Computed values

formula	space group	case	theory	result	observed
hexagonal As1 C2 Cl1 Co4	P-6m2, hexagonal	-	r²SCAN	a 3.012 Å; c-axis lattice parameter 10.97 Å; crystallographic density Dx 7.130 g/cc; average nearest-neighbor distance ⟨dNN⟩ 2.092 Å	-
orthorhombic gadolinium rhodium carbide Gd2Rh5C4	Fmmm, orthorhombic	-	PBE+U	a 5.332 Å; lattice parameter b 10.36 Å; c-axis lattice parameter 10.70 Å	-
BaCrSb2	I4/mmm	+1.5% uniaxial strain along [001]	GGA-PBE	a 4.388 Å; c-axis lattice parameter 25.44 Å; crystallographic density Dx 5.870 g/cc; average nearest-neighbor distance ⟨dNN⟩ 3.044 Å; shortest Sb–neighbor distance in the first coordination shell 2.754 Å; longest Sb bond length in the first coordination shell 3.103 Å	-
BAlNSb	Pmm2	at 6 GPa	GGA-PBEsol	a 2.754 Å; lattice parameter b 3.720 Å; c-axis lattice parameter 5.305 Å; crystallographic density Dx 5.303 g/cc; average nearest-neighbor distance ⟨dNN⟩ 1.864 Å; shortest N–neighbor distance in the first coordination shell 1.565 Å	-
orthorhombic barium strontium zirconium oxide BaSrZr2O6	Imm2, orthorhombic	ε_biax = -2% in the (010) plane	GGA-PBEsol	a 5.743 Å; lattice parameter b 8.343 Å; c-axis lattice parameter 5.757 Å; crystallographic density Dx 6.061 g/cc; average nearest-neighbor distance ⟨dNN⟩ 2.164 Å; shortest Ba–neighbor distance in the first coordination shell 2.609 Å	-
LiCo6P4	P-6m2	-	GGA-PBE	a 6.529 Å; c-axis lattice parameter 3.331 Å; crystallographic density Dx 6.542 g/cc; average nearest-neighbor distance ⟨dNN⟩ 2.256 Å	-
monoclinic tantalum tungsten molybdenum nitride TaWMo2N2	P21/m, monoclinic	-3% [100] uniaxial strain	GGA-PBEsol	a 5.906 Å; lattice parameter b 3.084 Å; c-axis lattice parameter 7.803 Å; crystallographic density Dx 13.66 g/cc; average nearest-neighbor distance ⟨dNN⟩ 2.140 Å; shortest W–neighbor distance in the first coordination shell 2.142 Å	-
hexagonal hafnium iron germanide HfFeGe	P-62m, hexagonal	-	GGA-PBEsol	a 6.438 Å; c-axis lattice parameter 3.685 Å; crystallographic density Dx 11.56 g/cc; average nearest-neighbor distance ⟨dNN⟩ 2.514 Å; shortest Fe–neighbor distance in the first coordination shell 2.401 Å; longest Fe bond length in the first coordination shell 2.972 Å	a = 6.56, c = 3.725 Å (single crystal, single-crystal X-ray diffraction)
Ruddlesden–Popper Sr2FeO3F	-	ferromagnetic configuration	GGA-PBEsol	a 3.808 Å; c-axis lattice parameter 13.17 Å; crystallographic density Dx 5.185 g/cc; average nearest-neighbor distance ⟨dNN⟩ 2.159 Å	Sr2FeO3F (P4/nmm): a = 3.864, c = 13.168 Å (293 K, diffraction)
orthorhombic vanadium tantalum niobium carbide VTa2NbC4	Pmm2, orthorhombic	-1.5% [100] uniaxial strain	r²SCAN	a 3.078 Å; lattice parameter b 4.413 Å; c-axis lattice parameter 6.264 Å; crystallographic density Dx 10.81 g/cc; average nearest-neighbor distance ⟨dNN⟩ 2.172 Å; shortest C–neighbor distance in the first coordination shell 2.152 Å	-
tetragonal intermetallic Fe5Co3Ni2	P4/mmm, tetragonal	-	LDA	a 2.844 Å; c-axis lattice parameter 13.07 Å; crystallographic density Dx 9.007 g/cc; average nearest-neighbor distance ⟨dNN⟩ 2.395 Å	-
cubic zinc copper rhodium oxide ZnCuRh4O8	F-43m, cubic	ε_biax = -3.6% in the (111) plane	GGA-PBE	a 8.535 Å; crystallographic density Dx 7.171 g/cc; average nearest-neighbor distance ⟨dNN⟩ 2.011 Å; shortest Zn–neighbor distance in the first coordination shell 1.985 Å; longest Zn bond length in the first coordination shell 2.010 Å	-
rhombohedral Bi1 Sb1 Se1 Te2	R3m, rhombohedral	ε_biax = +1.2% in the (0001) plane	PBE+D3(BJ)	a 4.295 Å; c-axis lattice parameter 29.11 Å; crystallographic density Dx 7.122 g/cc; average nearest-neighbor distance ⟨dNN⟩ 3.029 Å; shortest Sb–neighbor distance in the first coordination shell 3.005 Å; longest Sb bond length in the first coordination shell 3.022 Å	-
cubic Laves phase LuFe2	-	ferromagnetic configuration	GGA-PBE	a 7.147 Å; crystallographic density Dx 10.43 g/cc; average nearest-neighbor distance ⟨dNN⟩ 2.672 Å	LuFe2 (MgCu2 type, Fd-3m): a = 7.217 Å
tetragonal calcium strontium tin oxide CaSrSn2O6	P4/mmm, tetragonal	-	r²SCAN	a 4.045 Å; c-axis lattice parameter 8.089 Å; crystallographic density Dx 5.784 g/cc; average nearest-neighbor distance ⟨dNN⟩ 2.185 Å	-
orthorhombic As1 Ga4 P2 Sb1	Pmm2, orthorhombic	ε_biax = +2% in the (100) plane	GGA-PBE	a 4.022 Å; lattice parameter b 8.286 Å; c-axis lattice parameter 5.850 Å; crystallographic density Dx 4.579 g/cc; average nearest-neighbor distance ⟨dNN⟩ 2.477 Å; shortest P–neighbor distance in the first coordination shell 2.439 Å	-